DFT results

1. VTa$_{2}$NbO$_{8}$ in No. 35: DFT-LDA (remark: doubtful: it includes the strain energy of another functional's geometry) heat of formation -2.9 eV per atom
2. InPS$_{4}$ in No. 82, +3% uniaxial strain along [100]: RPBE computed minimum direct band gap 2.487 eV [observed: unstrained InPS4 (I-4): band gap = 3.44 eV]
3. CdMg$_{2}$ZnS$_{3}$Se in No. 8: GLLB-SC electron band mass 0.23 mₑ
4. Sc$_{2}$GaN$_{3}$ in No. 156, on the lattice of In2GaN3: HSEsol computed minimum direct band gap 3.111 eV
5. W2SiN in P4/mmm, on the lattice of Nb2SiN: GGA-PBEsol density of states N(E) averaged over approximately E$_{F}$ ± 0.2 eV 0.890 states/eV per atom, mean Fermi speed 3.824 10⁵ m/s
6. HfTiS$_{4}$ in No. 164, -1.2% uniaxial strain along [0001]: DFT-LDA computed E$_{g}$ 0.0 eV
7. ZrVCl$_{6}$ in No. 225, on the lattice of ZrTaCl6: GGA-PBEsol magnetization M 0.4 μ_B/atom
8. TiTe$_{2}$, 2D sheet: GGA-PBEsol mean nearest-neighbour distance 2.746 Å, distance between the outermost atomic planes 3.501 Å, lattice parameter a 3.663 Å, average Ti-site bond length (6 nearest neighbors) 2.746 Å
9. SrEuAl8 in Cmmm: GGA-PBE cell volume per atom 22 Å³/atom
10. Pb$_{3}$ZrTi$_{2}$O$_{9}$ in No. 65, at 2 GPa: r²SCAN+rVV10 computed minimum direct band gap 2.458 eV
11. ScGeSbTe$_{4}$ in No. 160, -1% biaxial strain in the (0001) plane: r²SCAN+rVV10 lattice parameter a 4.130 Å, unit-cell edge length c 42.36 Å, calculated density 5.968 g/cm3, mean nearest-neighbour distance 2.885 Å, smallest first-neighbour distance of antimony 2.935 Å, longest Sb–X distance (X = first-shell neighbor) 3.249 Å
12. SbB$_{5}$P$_{6}$ in No. 8: GGA-PBE density of states N(E) averaged over approximately E$_{F}$ ± 0.4 eV 0.156 states/eV per atom